{"formula": "Ca4 O1 P2", "sg": "I4/mmm", "xc": "rev-vdW-DF2", "volume per atom [Å3/atom]": 21.7}
{"formula": "TaMo2N3", "sg": "P-6m2", "case": "+2% uniaxial strain along [0001]", "xc": "r²SCAN+D3(BJ)-ATM", "volume per atom [Å3/atom]": 10.3}
{"formula": "rock salt SnSe", "xc": "GGA-PBE", "volume per atom [Å3/atom]": 27.8, "expt.": "volume 27.27 Å³/atom (diffraction)"}
{"formula": "TiPdSi2", "sg": "P21/m", "xc": "optB88-vdW", "volume per atom [Å3/atom]": 15.5}